DFT results

Ba(OH)F·H2O (space group Pmm2, #25) by r2SCAN+rVV10 => net spin moment 0.0 μ_B/atom
C2H11P2O2N (space group P1, #1) by r2SCAN+D4 => cell volume per atom 10 Å³/atom
Na2GeB3 (space group R-3m, #166) by r2SCAN+rVV10 => formation energy from the elements -0.1 eV per atom
TaNbSi (space group Fmmm) by r²SCAN => calculated bandgap 0.0 eV
Li2Cu3Al (space group P-3m1) by r²SCAN => cell volume per atom 12 Å³/atom
BaRuPF (space group P4/nmm) by GGA-PBE => mass density 6.04 g/cm3, formation energy ΔEcp relative to the most competing phases 23 meV per atom, E_coh 5.36 eV per atom, N(EF) 0.24 per eV per atom
sodium nickel oxide Na2NiO2 (space group C2/m, #12) by r2SCAN+rVV10 => cell volume per atom 11 Å³/atom; vs measured: Na2NiO2 (Cmc21): volume 11.84 Å³/atom (diffraction)
NaBa2NCl2 (space group P-3m1, #164) by GGA-PBEsol => mass density 4.20 g/cm3
chromium molybdenum iodide CrMoI6 (space group Fdd2, #43) by GGA-PBE => formation energy from the elements -0.3 eV per atom
Ce-Pt compound CePt3 (space group Pm-3m, #221) by r²SCAN => mass density 16.90 g/cm3, formation energy ΔEcp relative to the most competing phases -34 meV per atom, E_coh 6.26 eV per atom, N(EF) 0.51 per eV per atom
magnesium nickel manganese oxide Mg2NiMn3O8 (space group C2/m, #12) by r²SCAN => net spin moment 0.6 μ_B/atom
copper titanium bromide CuTiBr6 (space group P-42_1m, #113) by r2SCAN+rVV10 => formation energy from the elements -0.9 eV per atom
FeO(OH) (ferric oxyhydroxide) (space group P1, #1) by r²SCAN => mass density 4.04 g/cm3, E_coh 4.54 eV per atom; vs measured: FeO(OH) (goethite, Pnma): density 4.2 g/cm³ (specific gravity of mineral)
manganese iron fluoride MnFeF6 (space group P2_1/c, #14) by r2SCAN+U => largest atom-resolved magnetic moment 4.05 μ_B, saturation magnetization 0.00 T, energy change from FM to the most stable non-FM ordering -66.1 meV per magnetic atom
Li2MgIn (space group Fm-3m) by r²SCAN => formation energy from the elements -0.3 eV per atom
Tl3MgOF5 (space group I4mm, #107) by HSE => calculated smallest valence-to-conduction band separation at the same k-point 3.43 eV